crystal & symmetry & case & functional & remark & result & expt. \\
\hline
HfPt$_{2}$Ga & P6$_{3}$/mmc, No. 194 & +1.5% biaxial strain in the (11-20) plane & SCAN+rVV10 & - & density of states within about 0.2 eV of the Fermi level 0.353 states/eV per atom; energy relative to the unstrained cell 7.854 meV/atom; mean in-plane stress, positive in tension 4.855 GPa & - \\
ordered Cs$_{0.5}$Rb$_{1.5}$Se & P$\bar{4}$m2, No. 115 & - & r2SCAN-L & - & volume 44 Å³ per atom & - \\
Cd$_{3}$Sb$_{2}$ & P$\bar{3}$m1, No. 164 & on the lattice of In3Sb2 & r2SCAN & - & mean distance to the nearest neighbour 3.054 Å; mean distance from the Cd site to its first shell of neighbours 3.143 Å & - \\
MgCd$_{2}$Zn$_{2}$O$_{5}$ & R3m, No. 160 & - & HISS & - & mean electron effective mass 0.30 electron masses & - \\
La$_{2}$CuZn & R3m, No. 160 & - & optPBE-vdW & - & formation energy -0.2 eV per atom & - \\
Rb$_{2}$CaMgSb$_{2}$ & P$\bar{4}$m2, No. 115 & - & r2SCAN+D3(BJ) & doubtful & hole mass (harmonic mean over directions) 0.881 m_e & - \\
Ag$_{4}$Zn$_{2}$SnGeS$_{8}$ & P1, No. 1 & - & LDA & - & mean electron effective mass 0.11 electron masses & - \\
TlNbO$_{4}$ & P2/c, No. 13 & - & r2SCAN+D3(BJ) & - & static dielectric constant 25 & - \\
CsRbSn2O3 & R-3m & - & HISS & - & calculated band gap 2.0 eV & - \\
RbOsF$_{6}$ & R$\bar{3}$m, No. 166 & - & LDA & doubtful & hole mass (harmonic mean over directions) 7.460 m_e & - \\
ScZn$_{2}$ & P$\bar{3}$m1, No. 164 & - & r2SCAN+SOC & - & density of states within about 0.2 eV of the Fermi level 0.518 states/eV per atom & - \\
CaCuO2 & P4/mmm & -0.75% uniaxial strain along [110] & LDA & without LO-TO splitting & highest zone-center phonon frequency 643 cm⁻¹ & CaCuO2 (infinite-layer, P4/mmm): highest zone-centre phonon 573 cm⁻¹ (film, 300 K, infrared reflectivity) \\